DFT results

[r2SCAN] RuSbTe [Pmn21]: nearest-neighbour Ru–Sb distance = 2.61 Å, nearest-neighbour Ru–Te distance = 2.63 Å
[r2SCAN] As₇Ga₈N [F4̄3m]: imaginary part of the interband dielectric function at 0.5 eV = 1.7, imaginary part of the interband dielectric function at 0.75 eV = 3.1, imaginary part of the interband dielectric function at 1 eV = 1.9, imaginary part of the interband dielectric function at 1.25 eV = 1.7, imaginary part of the interband dielectric function at 1.5 eV = 2.0, imaginary part of the interband dielectric function at 2 eV = 2.8
[r2SCAN+U] FeLi₂O₈S₂ [P2₁/c]: mean Li Bader volume = 3.1 Å^3, mean Fe Bader volume = 9.9 Å^3, mean S Bader volume = 3.4 Å^3, mean O Bader volume = 15.8 Å^3
[r2SCAN] Sc8Ge3SeS4 [R-3m]: stiffness matrix element C11 = 163 GPa, stiffness matrix element C12 = 46.9 GPa, stiffness matrix element C13 = 56.5 GPa, stiffness matrix element C33 = 155 GPa, stiffness matrix element C44 = 73.9 GPa, stiffness matrix element C14 = -14.1 GPa
[r2SCAN] Ag₃Au₄Sn₂ [P1̄]: E_f = 0.0 eV/atom
[r2SCAN] La2CoGeN [P21/m]: worst-axis resistivity scaling figure of merit ρ0 × λ = 70.7 ×10⁻¹⁶ Ω m², spin polarisation of the current = 2 %
[HSE06] CsHgLaS₃ [Cmcm]: calculated minimum vertical gap between the valence and conduction bands = 2.96 eV, calculated fundamental gap including spin–orbit effects = 2.92 eV, calculated smallest direct gap including spin–orbit coupling (SOC) = 2.92 eV
[r2SCAN+rVV10] yttrium monocarbide (YC) [C2/m]: Y 4d orbital occupancy per atom = 1.9, Y 4d-band center vs. EF (occupied states) = -2.48 eV, C 2p orbital occupancy per atom = 3.2, C 2p-band center vs. EF (occupied states) = -5.03 eV
[r2SCAN] RbCuF3 [I4/mcm]: me* = 3.40 mₑ
[r2SCAN+U] F₄MnSr [I4₁/a]: unsigned quadrupole coupling constant (QCC) of Mn = 13.3 MHz, maximum manganese nuclear quadrupole resonance (NQR) frequency = 3.99 MHz, Vzz(F) = 3.89 ×10²¹ V/m², EFG asymmetry (F) = 0.05
[r2SCAN+U] Ba₂CaCuF₁₄Fe₂ [C2/c]: volume = 14 Å³/atom; vs experiment: volume 13.65 Å³/atom (diffraction)
[r2SCAN] C₃Co₃Cr₄Sc₂ [C2/c]: E_f = -0.2 eV/atom
[r2SCAN+rVV10] SbTeU [P4/nmm]: net magnetic moment μ = 0.9 μB/atom; vs experiment: saturation moment per atom 0.6433 μB (2 K, vibrating-sample magnetometry)
[r2SCAN] GaNi₂Pt₆ [P4₂/mnm]: nickel site moment = 0.92 μ_B
[r2SCAN+U] MnNpO₆Ti [P3̄1c]: net magnetic moment μ = 0.7 μB/atom
[r2SCAN] LiMoFeAl [F-43m]: volume-normalised absorption cross-section of a small spherical particle in water over 400–700 nm = 11 μm²/μm³, volume-normalised absorption cross-section of a small spherical particle in water over 700–1350 nm = 1.7 μm²/μm³
[HSE06] CuCdF4 [I4/mcm]: calculated minimum vertical gap between the valence and conduction bands = 5.49 eV
[r2SCAN] RhRu₄V₅ [P4/mmm]: imaginary part of the interband dielectric function at 0.5 eV = 70, imaginary part of the interband dielectric function at 0.75 eV = 43, imaginary part of the interband dielectric function at 1 eV = 33, imaginary part of the interband dielectric function at 1.25 eV = 31, imaginary part of the interband dielectric function at 1.5 eV = 29, imaginary part of the interband dielectric function at 2 eV = 30
[r2SCAN] CoPdZn2 [P4/mmm]: largest on-site spin moment (sphere-integrated) = 1.73 μ_B
[r2SCAN+rVV10] Ba₂CaInTe₅ [Cmc2₁]: Ba 5p orbital occupancy per atom = 6.0, Ba 5p-band center vs. EF (occupied states) = -12.60 eV, In 5s orbital occupancy per atom = 1.1, In 5s-band center vs. EF (occupied states) = -5.71 eV, In 5p orbital occupancy per atom = 1.8, Te 5s orbital occupancy per atom = 1.8
[r2SCAN] Sr2GaZrS5 [Cmc21]: stiffness matrix element C11 = 91.9 GPa, stiffness matrix element C12 = 33.9 GPa, stiffness matrix element C13 = 42.4 GPa, stiffness matrix element C22 = 74.0 GPa, stiffness matrix element C23 = 37.4 GPa, stiffness matrix element C33 = 75.3 GPa
[r2SCAN] Ca3NiCu8 [R-3m] (remark: metallic, and in good metals electrons carry most of the heat): Pugh's ratio B/G = 2.71, longitudinal sound velocity = 4.68 km/s, shear sound velocity = 2.33 km/s, mean sound velocity vm = 2.61 km/s, Debye temperature θD = 311 K, minimum lattice thermal conductivity = 0.83 W/m-K
[r2SCAN] AlPd₂SrZn [I4̄m2]: unscreened Drude plasma energy = 5.78 eV, lowest bare plasma energy over all polarisations = 4.63 eV, lowest plasmon energy = 11.61 eV, −Re(ε)/Im(ε) at a wavelength of 633 nm = 1.4, solar absorptivity of the opaque material = 28 %, luminous transmittance T_lum for a 10 nm thin film = 41 %
[r2SCAN] CaMgIn2 [Pnma]: nearest-neighbour Mg–In distance = 2.95 Å, nearest-neighbour Ca–In distance = 3.24 Å